First-principles data

HgCu4 [I4/m]
functional: HISS
theoretical electronic band gap: 0.0 eV

Ti$_{3}$Co$_{2}$Ir$_{3}$ [P$\bar{6}$2m, hexagonal]
functional: HSE06
theoretical electronic band gap: 0.0 eV

ZrGeO4 [I41/amd], +1% biaxial strain in the (001) plane, other dimensions held
functional: PBEsol
theoretical electronic band gap: 4.2 eV

Cu$_{2}$GaBTeSe$_{3}$ [P1, triclinic]
functional: r²SCANh
theoretical electronic band gap: 1.8 eV

BaAu$_{2}$Ga$_{2}$ [I4/mmm, tetragonal]
functional: HSE12s
theoretical electronic band gap: 0.0 eV

Cd$_{2}$MgZn$_{3}$Te$_{6}$ [P1, triclinic]
functional: evGW0@r²SCAN
theoretical electronic band gap: 2.3 eV

Sr2AlVO6 [Fm-3m]
functional: vdW-DF-cx
theoretical electronic band gap: 1.2 eV

CsNaPbF$_{6}$ [P312, trigonal]
functional: CAM-B3LYP
theoretical electronic band gap: 8.9 eV

KCaAs [P4/nmm]
functional: WC+SOC
theoretical electronic band gap: 1.3 eV

beryllium peroxide (BeO$_{2}$) [Pa$\bar{3}$, cubic]
functional: B1WC
theoretical electronic band gap: 6.1 eV

tantalum(V) oxide (Ta$_{2}$O$_{5}$) [Pmmn, orthorhombic], at p = 20 GPa
functional: HSE06
theoretical electronic band gap: 3.8 eV
measured: Ta2O5 (Amm2) at ambient pressure: band gap = 4.0 eV (powder, diffuse reflectance)

BaSrZnAs2 [Cmc21], on the lattice of BaSrZnP2
functional: B1WC
theoretical electronic band gap: 1.2 eV